Computed values

Within DFT-PBEsol, Pb2BiNbO6 in P4/mmm is found to have an average volume per atom of 15.0 Å3/atom. Within DFT-PBEsol, AlN (remark: without LO-TO splitting) is found to have a highest-frequency Γ mode without LO–TO splitting of 715 cm⁻¹. In experiments on AlN (F-43m), the highest zone-centre phonon is 646 cm⁻¹ (film, infrared spectroscopic ellipsometry). Within DFT-PBE, Ag6InSn in Pmm2 is found to have an average DOS within approximately ±0.2 eV of the Fermi level of 0.321 states/eV per atom. TiSn2SiO8 in Cmm2 was studied in MACE-MPA-0 (machine-learned potential) (remark: without LO-TO splitting), where its highest-frequency Γ mode without LO–TO splitting equals 789 cm⁻¹. Within DFT-PBE, MoSiC2 in P-4m2 (+2% biaxial strain in the (001) plane) is found to have an average volume per atom of 12.1 Å3/atom. rock-salt HfC in Fm-3m (-0.8% biaxial strain in the (001) plane) was studied in DFT (LDA), where its average DOS within approximately ±0.2 eV of the Fermi level equals 0.147 states/eV per atom. Within DFT-PBEsol, ordered Ta0.5Nb0.5P in Pmm2 is found to have a lattice constant a of 3.286 Å, a length of lattice vector b of 3.317 Å, a cell parameter along the c axis of 5.693 Å, a D_calc of 8.986 g/cm^3 and an average distance from each atom to its closest neighbor of 2.519 Å. Within DFT (LDA), Pt6Si5 in P2_1/m (-2% uniaxial strain along [010]) is found to have a theoretical band gap of 0.00 eV. Within DFT-PBE, Ti3SiO8 in C2/m (remark: without LO-TO splitting) is found to have a highest-frequency Γ mode without LO–TO splitting of 794 cm⁻¹. Ga3ScO6 in R3 was studied in DFT-PBEsol, where its electron effective mass m* equals 0.30 m₀. MgZnSbI in P3m1 was studied in SevenNet-0 (machine-learned potential) (remark: doubtful: it relaxed to a cell whose proportions differ from the given one's by over 8%; without LO-TO splitting), where its highest-frequency Γ mode without LO–TO splitting equals 251 cm⁻¹. Within mBJ, ordered Mg0.5Zn0.5ZrO3 in R3 is found to have a theoretical minimum direct band gap of 5.371 eV. Al3AsSb2 in P3m1 was studied in PET-OMat-S (machine-learned potential), where its lowest zone-center optical phonon frequency (negative if imaginary) equals 45.36 cm⁻¹. Within PET-OMat-S (machine-learned potential), ordered Ge0.25Si0.75 in R3m (+2% biaxial strain in the (0001) plane) is found to have a lowest zone-center optical phonon frequency (negative if imaginary) of 97.52 cm⁻¹. Within DFT-r2SCAN, NbCu in R-3m is found to have an average DOS within approximately ±0.2 eV of the Fermi level of 0.829 states/eV per atom and a mean Fermi velocity ⟨vF⟩ of 5.652 10⁵ m/s. Within DFT (LDA), β-WP2 (+2.4% uniaxial strain along [100]) is found to have an average volume per atom of 14.5 Å3/atom. In the lab, unstrained WP2 (Cmc21) shows a volume of 14.64 Å³/atom (diffraction). BaAlGe in P-6m2 was studied in PET-MAD-S 1.6 (machine-learned potential), where its lowest zone-center optical phonon frequency (negative if imaginary) equals 63.87 cm⁻¹. YLuTa2O8 in C2 (+3% uniaxial strain along [010], other dimensions held) was studied in PBE0@PBE, where its theoretical band gap equals 6.72 eV. Within bond-order (force field), CdTe (-2.4% biaxial strain in the (001) plane) is found to have a lowest zone-center optical phonon frequency (negative if imaginary) of 188.3 cm⁻¹. Within DFT-r2SCAN, hexagonal NiSe in P6_3/mmc (remark: doubtful: it includes the strain energy of another functional's geometry) is found to have a formation enthalpy of -0.27 eV atom⁻¹. In the lab, NiSe (phase not stated) shows a formation enthalpy of -14.1 kcal/mol (298 K). Mo2STe3 in P-3m1 was studied in rev-vdW-DF2 (remark: doubtful: the gap is so narrow that the bands may be crossed or inverted), where its theoretical minimum direct band gap equals 0.073 eV. CuAu-type In0.5Ga0.5As (-0.75% biaxial strain in the (001) plane) was studied in SevenNet-l3i5 (machine-learned potential), where its E_strain equals 0.746 meV/atom and its direction-averaged in-plane stress σip (positive for tension) equals -0.602 GPa. Within BLYP, Na2PdC2 in P-3m1 is found to have an orientationally averaged effective hole mass (harmonic average) of 0.865 m₀. Within DFT-r2SCAN, ordered Hf0.5Zr0.5O2 in P-4m2 (remark: doubtful: it includes the strain energy of another functional's geometry) is found to have a formation enthalpy of -3.82 eV atom⁻¹. Within PBE+D3(BJ)-ATM, TiN (+1.5% biaxial strain in the (001) plane) is found to have an average volume per atom of 9.6 Å3/atom. Experimentally, unstrained TiN (Fm-3m) has a volume of 9.51 Å³/atom (diffraction). Within DFT-PBEsol, LaLuO3 in P3m1 (+2.25% shear strain between [0001] and [1-100]) is found to have a theoretical band gap of 4.00 eV. In the lab, LaLuO3 (Pnma) shows an optical gap of 5.6 eV (at an unstated temperature, on a single crystal). Within DFT-PBEsol, Na3CaLuSe4 in P-43m (remark: without LO-TO splitting) is found to have a highest-frequency Γ mode without LO–TO splitting of 264 cm⁻¹. Within DFT-PBEsol, Si4C3Ge in Amm2 (-1% uniaxial strain along [001]) is found to have an average DOS within approximately ±0.2 eV of the Fermi level of 0.107 states/eV per atom, an E_strain of 0.876 meV/atom and a stress along the uniaxial loading direction (positive for tension) of -1.899 GPa. Within DFT (LDA), Er2CuAl3 in R-3m (+1.6% uniaxial strain along [0001]) is found to have an average DOS within approximately ±0.2 eV of the Fermi level of 3.945 states/eV per atom, a spin polarization P close to the Fermi level of -86.05 %, a highest spin magnetic moment among all atomic sites of 2.396 μB, an E_strain of 1.630 meV/atom and a stress along the uniaxial loading direction (positive for tension) of 2.003 GPa. Within DFT-PBEsol, B2 PtMn in Pm-3m (remark: not the ground state; doubtful) is found to have a formation enthalpy of -0.21 eV atom⁻¹. BaMg2PAs in P4mm was studied in DFT-PBE (remark: doubtful), where its mean high-frequency relative permittivity equals 7.522 and its mean long-wavelength refractive index equals 2.743. Sb2SSeTe in R3m (+1.5% biaxial strain in the (0001) plane, other dimensions held) was studied in r2SCAN+D3(BJ), where its theoretical minimum direct band gap equals 0.663 eV.